monoclinic AsNb4P3 (Cm, No. 8), (001) plane strained biaxially by +2%
functional: LDA
calculated energy band gap: 0.00 eV

CuAu-ordered GaInP2 (P-4m2, No. 115), uniaxial strain ε = +1.5% along [110]
functional: GW (G0W0 from PBE)
calculated energy band gap: 1.62 eV
lab value: GaInP2 (phase not stated): band gap = 1.83 eV (p-type layer in tandem cell)

HfZrCN (R3m), -2.4% biaxial strain in the (0001) plane, other dimensions held
functional: GGA-PBEsol
calculated energy band gap: 0.00 eV

CuInO2 (P4mm), at 8 GPa
functional: GGA-PBEsol
calculated energy band gap: 0.00 eV

trigonal In2N4ScY (P3m1, No. 156), (11-20) plane strained biaxially by -3%
functional: GGA-PBEsol
calculated energy band gap: 0.70 eV

tetragonal I6Na2PbSn (P4/mmm, No. 123), under an applied pressure of 6 GPa
functional: GGA-PBE
calculated energy band gap: 0.00 eV

tetragonal CdCoO2 (P-4m2, No. 115)
functional: r²SCAN
remark: not the ground state
calculated energy band gap: 0.00 eV

TiTaAl6 (Cmmm), -3% biaxial strain in the (001) plane, other dimensions held
functional: GGA-PBEsol
calculated energy band gap: 0.00 eV

Pt3Hg3Sn2 (Pm)
functional: GGA-PBE
calculated energy band gap: 0.00 eV

hexagonal Nb5P6 (P6_3/mcm, No. 193), (0001) plane strained biaxially by -1.5%
functional: GGA-PBE
calculated energy band gap: 0.00 eV

monoclinic CoRu3Si4 (Pm, No. 6), uniaxially strained by +1.5% along [100], zero transverse strain
functional: GGA-PBE
calculated energy band gap: 0.00 eV

rock salt HLi
functional: GW (G0W0 from PBE)
calculated energy band gap: 4.91 eV

HfSSe (P3m1), +1.5% shear strain between [0001] and [1-100]
functional: rev-vdW-DF2
calculated energy band gap: 0.64 eV

c-HfO2
functional: LDA
calculated energy band gap: 3.75 eV
lab value: HfO2 (monoclinic, P21/c): band gap = 5.7 eV

SeTeW, two-dimensional (2D) nanosheet, +2% in-plane uniaxial strain perpendicular to the shortest lattice vector
functional: HSE
calculated energy band gap: 1.86 eV

hexagonal GaInSSe (P-6m2, No. 187), uniaxial strain ε = -2% along [0001]
functional: HSE06@PBE
calculated energy band gap: 1.18 eV

YSc2AlN4 (Cm), -1% biaxial strain in the (001) plane
functional: PBE+rVV10L
calculated energy band gap: 0.46 eV

cubic AlFe (Pm-3m, No. 221), (110)-plane biaxial strain: +2%, cell clamped out of plane
functional: GGA-PBE
calculated energy band gap: 0.00 eV
lab value: unstrained AlFe (Pm-3m): band gap = 0 eV (metallic, no gap)

trigonal CdMgSe10Sn8 (P3m1, No. 156), using the MgCdZn8Se10 cell parameters
functional: GGA-PBE
calculated energy band gap: 0.00 eV

tetragonal O2Si (I4/mmm, No. 139), (001) plane strained biaxially by +0.5%
functional: GGA-PBEsol
calculated energy band gap: 5.50 eV
lab value: unstrained O2Si (phase not stated): band gap = 9.0 eV (300 K)

tetragonal GeO4Si (I-4, No. 82), (001) plane strained biaxially by +1.5%
functional: LDA
calculated energy band gap: 4.66 eV

tetragonal BiBrO
functional: GW (G0W0 from PBE)
calculated energy band gap: 3.18 eV
lab value: band gap = 2.79 eV (tetragonal layered BiBrO, powder, UV-visible diffuse reflectance)

HfPtSSe3 (P3m1), +4.5% shear strain between [11-20] and [0001]
functional: rSCAN
remark: doubtful: the gap is so narrow that the bands may be crossed or inverted
calculated energy band gap: 0.12 eV

tetragonal CoFeNi (I4mm, No. 107), (100)-plane biaxial strain: +2%, cell clamped out of plane
functional: r²SCAN
calculated energy band gap: 0.00 eV